Computed values

Fe3Co2Ni3 [P-4m2] by PET-OMat-S (machine-learned potential) -> ΔHf 0.0 eV/atom
wurtzite aluminum nitride by GW (G0W0@PBE) -> computed minimum direct band gap 5.771 eV [measured: band gap = 6.0 eV (wurtzite, 300 K)]
WMoS4 [R3m], +1% (0001) biaxial strain by DFT-LDA -> hole conductivity effective mass (directional harmonic mean) 0.605 m₀
open-framework silicon (Si24) [Cmcm] by DFT-LDA -> arithmetic mean of the Voigt and Reuss shear moduli 47.27 GPa, Young's modulus (Voigt–Reuss–Hill average) 119.5 GPa, ν_VRH 0.263, hardness (Vickers, empirical estimate) 7.138 GPa, vL (polycrystal) 8.187 km/s [measured: Si (Fd-3m): shear modulus = 66.6 GPa (isotropic aggregate from single-crystal elastic constants), Poisson's ratio = 0.27 (298 K), Vickers hardness = 1100 kgf/mm², longitudinal speed of sound = 9 km/s (293 K); Si (diamond, Fd-3m): Young's modulus = 169 GPa (298 K, in the (111) plane)]
ScCu2InO4 [C2/m], -2% biaxial strain in the (001) plane by GGA-PBE (remark: doubtful) -> hole conductivity effective mass (directional harmonic mean) 3.246 m₀
Al2B4N5P [Cm] by r²SCAN -> DOS within ~0.4 eV of EF 0.084 states/eV per atom
Ge2VSbSe5 [P3m1] by rev-vdW-DF2 -> ΔHf -0.3 eV/atom
h-BN [P63/mmc], -0.5% biaxial strain in the (0001) plane by non-SCC DFTB+LJ (tight binding) -> effective mass of electrons 0.56 m₀
CaPt2Cd [Fm-3m] by AM05 -> lowest optical phonon frequency at Γ (imaginary shown as negative) 71.18 cm^-1
Sr4AuInN2 [Amm2] by GGA-PBEsol -> computed electronic band gap 0.0 eV
half-Heusler ErNiSb [F-43m], -0.75% biaxial strain in the (001) plane by GGA-PBEsol (remark: doubtful) -> DOS within ~0.2 eV of EF 1.583 states/eV per atom, spin polarisation near the Fermi level -82.74 %
SiGe3C4 [P-43m], under biaxial strain of +3% in the (111) plane, other dimensions fixed by GGA-PBEsol -> lowest optical phonon frequency at Γ (imaginary shown as negative) 205.7 cm^-1, one-third of the trace of the high-frequency dielectric tensor 8.181, directionally averaged long-wavelength refractive index 2.860
W2Mo2S3Se5 [P3m1] by SCAN (remark: doubtful: it includes the strain energy of another functional's geometry) -> ΔHf -0.7 eV/atom
3R-tungsten diselenide by r2SCAN+rVV10 -> ΔHf -0.6 eV/atom [measured: WSe2 (P63/mmc): formation enthalpy = -190 kJ/mol (at 298 K)]
NaCd [Pmmn], +1.2% [100] uniaxial strain by MACE-MPA-0 (machine-learned potential) (remark: doubtful: it relaxed to a cell whose proportions differ from the given one's by over 8%) -> volume 27 Å^3/atom
LaPt2Si2 [I4/mmm] by GGA-PBE -> DOS within ~0.2 eV of EF 0.601 states/eV per atom
half-Heusler TbNiSb [F-43m] by MACE-MPA-0 (machine-learned potential) -> volume 22 Å^3/atom [measured: volume = 21.11 Å³/atom (diffraction)]
MoSeTe [P-3m1], +1.5% (0001) biaxial strain by rev-vdW-DF2 -> strain energy 5.122 meV/atom, average in-plane normal stress (+ tensile, − compressive) 2.509 GPa
YLuAl2O6 [P-3m1] by optB88-vdW -> hole conductivity effective mass (directional harmonic mean) 1.259 m₀
BiTiO3 [R3m] by GGA-PBEsol -> DOS within ~0.2 eV of EF 0.589 states/eV per atom
BiSbTe3 [R-3m], +1.5% [1-100] uniaxial strain by PET-OMAD-S+D3(BJ) (machine-learned potential) -> volume 31 Å^3/atom
In3GaSe2S2 [R3m], -1% (0001) biaxial strain by PBE+D3(BJ) -> volume 26 Å^3/atom
LaYSc2O6 [P4/mmm] by GGA-PBE -> computed minimum direct band gap 2.563 eV
SbGa4AlN6 [P3m1], lattice parameters set to YGa4AlN6 values by r²SCAN (remark: doubtful) -> DOS within ~0.4 eV of EF 0.179 states/eV per atom